DFT results

With r²SCAN+SOC, we obtain for trigonal Ta2V2CN [P-3m1] a V/N of 12.2 Å³/atom.
Calculations on tetragonal Zn2SbBr [I-42d] with PBEsol yield a V/N of 27.7 Å³/atom.
With HSE06, we obtain for rhombohedral Sr4Te3 [R-3m] (at p = 1 GPa) a V/N of 39.8 Å³/atom.
With vdW-DF-cx, we obtain for cubic Sc2AuCu [Fm-3m] a V/N of 17.7 Å³/atom.
With PET-MAD-S 1.6 (machine-learned potential), we obtain for orthorhombic La2RuCuZn4 [Amm2] a V/N of 19.3 Å³/atom.
With PET-MAD-S 1.6+D3(BJ) (machine-learned potential), we obtain for In3GaP4 [Amm2] a V/N of 24.0 Å³/atom.
With r2SCAN, we obtain for rhombohedral KSnAs [R3m] a V/N of 31.9 Å³/atom. Experimentally, KSnAs (P63mc) has a volume of 31.21 Å³/atom (diffraction).
Calculations on cubic HgInBr [F-43m] with HSE06 yield a V/N of 36.9 Å³/atom.